Experiment gives Sc (P63/mmc) a volume of 24.81 Å³/atom (diffraction). We ran r2SCANh on α-Sc and found that its volume is 25.0 Å³ per atom.
Experimentally, LiI (Fm-3m) has a bulk modulus of 18.8 GPa (NaCl type). When cubic LiI is calculated with PBEsol, Reuss's bound at 300 K, on the crystal relaxed again in that, the compression modulus is 18 GPa.
Experiment gives HfO2 (P21/c) a smallest direct gap of 5.61 eV (monoclinic, powder, 300 K, diffuse reflectance). When monoclinic HfO2 (on the r2SCAN structure) is calculated with r2SCANh, the theoretical smallest direct gap is 5.54 eV.
Measurements on NiSe2 (Pa-3) find a = 5.96 Å (pyrite). We ran rev-vdW-DF2 on pyrite-type NiSe2 (Pa-3, cubic) and found that its cell length a is 5.908 Å.
When CuFeSe2 (P-42m, tetragonal) is calculated with B3LYP (remark: in its own antiferromagnetic order), the net magnetization is 0.00 μB/atom.
Experiment gives Na2In2SiS6 (Cc) a volume of 24.43 Å³/atom (293 K, diffraction). When Na2In2SiS6 (Cc) is calculated with r2SCAN, the volume is 25.3 Å³ per atom.
Experiment gives SbI3 (R-3) a band gap of 2.3 eV. When trigonal SbI3 (on the r2SCAN+rVV10 structure) is calculated with HSE06 with spin-orbit coupling, the theoretical band gap is 2.16 eV.
When InBr3 (C2/m) is measured, the formation enthalpy is -428.9 kJ/mol, or -1.111 eV/atom (298.15 K). When InBr3 (C2/m, monoclinic) is calculated with MS2, the ΔE_f is -0.84 eV per atom.
We ran rVV10 on chalcopyrite CuGaSe2 (I-42d, tetragonal) and found that its shear modulus of a randomly oriented polycrystal is 26.6 GPa, its polycrystalline Young's modulus E is 69.5 GPa, its isotropic Poisson ratio ν is 0.305, its elastic stiffness coefficient c11 is 81.5 GPa, its elastic stiffness coefficient c12 is 48.6 GPa and its elastic stiffness coefficient c13 is 48.4 GPa.
In the lab, Sr2CuO2Cl2 (I4/mmm) shows an ordered moment of 0.34 μB (K2NiF4 type, single crystal, for Cu, 10 K, neutron diffraction). When Sr2CuO2Cl2 (I4/mmm) is calculated with RPBE (remark: it relaxed far from the starting structure), the spin moment per Cu atom is 0.00 Bohr magnetons.
We ran revPBE on CoPt3 (Pm-3m, cubic) and found that its ΔE_f is -0.07 eV per atom.
When CoBr2 (P-3m1, trigonal) is calculated with r2SCAN, the elastic stiffness coefficient c33 is 20.1 GPa and the elastic stiffness coefficient c44 is 2.4 GPa.
When KPb2Cl5 (P21/c, monoclinic) is calculated with BEEF-vdW, the ΔE_f is -1.55 eV per atom.
Experimentally, FeCr2O4 (Fd-3m) has a bulk modulus of 184.8 GPa (normal spinel, literature compression study). When spinel FeCr2O4 is calculated with optB86b-vdW, the compression modulus is 187 GPa.
We ran rVV10 on LiCrGe2O6 pyroxene and found that its compression modulus is 104 GPa.
In experiments on Al2O3 (R-3c), the shear modulus is 163 GPa (corundum, polycrystal, 298 K), the Young's modulus is 379 GPa (ceramic, 99.5% alumina), the Poisson's ratio is 0.25 (engineering ceramic), the C11 is 497.6 GPa (sapphire, single crystal), the C12 is 158 GPa (sapphire, single crystal) and the C13 is 110.9 GPa (single crystal, 300 K). We ran PBE on corundum (Al2O3) and found that its shear modulus of a randomly oriented polycrystal is 145 GPa, its polycrystalline Young's modulus E is 360 GPa, its isotropic Poisson ratio ν is 0.239, its elastic stiffness coefficient c11 is 448 GPa, its elastic stiffness coefficient c12 is 149 GPa and its elastic stiffness coefficient c13 is 107 GPa.
When Ba3Ho2P4S16 (Pbcn, orthorhombic) (on the r2SCAN structure) is calculated with an optimally tuned hybrid (remark: 4f levels left out), the theoretical band gap is 4.25 eV.
Experimentally, FePd3 (Pm-3m) has a formation enthalpy of -63.99 kJ/mol (high-temperature direct synthesis calorimetry). When L12 FePd3 (Pm-3m, cubic) is calculated with MS2, the ΔE_f is -0.13 eV per atom.
When Mn2Sb (P4/nmm) is measured, the ordered moment is 2.1 μB (Cu2Sb type, for Mn, Mn1 site, antiparallel to Mn2). We ran revPBE+D3 on tetragonal Mn2Sb (P4/nmm, tetragonal) and found that its spin moment per Mn atom is 3.18 Bohr magnetons.
Experimentally, MoC (P63/mmc) has a = 2.932, c = 10.97 Å (γ', TiAs type, 298 K). When gamma'-MoC (P63/mmc) is calculated with HSEsol, the cell length a is 2.988 Å and the c-axis lattice parameter is 10.431 Å.
As measured, TmPO4 (I41/amd) has a formation enthalpy of -1965 kJ/mol (powder, 298.15 K, oxide-melt solution calorimetry). When zircon-type TmPO4 is calculated with PBEsol, the ΔE_f is -3.15 eV per atom.
We ran SCAN on BaLa2In2S7 (Pbam) and found that its ΔE_f is -1.83 eV per atom.
Experiment gives AgBr (Fm-3m) a formation enthalpy of -100 kJ/mol, or -0.518 eV/atom (NaCl type). We ran r2SCAN0 on rocksalt AgBr (Fm-3m, cubic) and found that its ΔE_f is -0.60 eV per atom.
In experiments on ZrSeS (alloy, P-3m1), the band gap is 1.32 eV (optical absorption). We ran HSE06 with spin-orbit coupling on ZrSeS (P3m1, trigonal) (on the r2SCAN+rVV10 structure) and found that its theoretical band gap is 1.19 eV.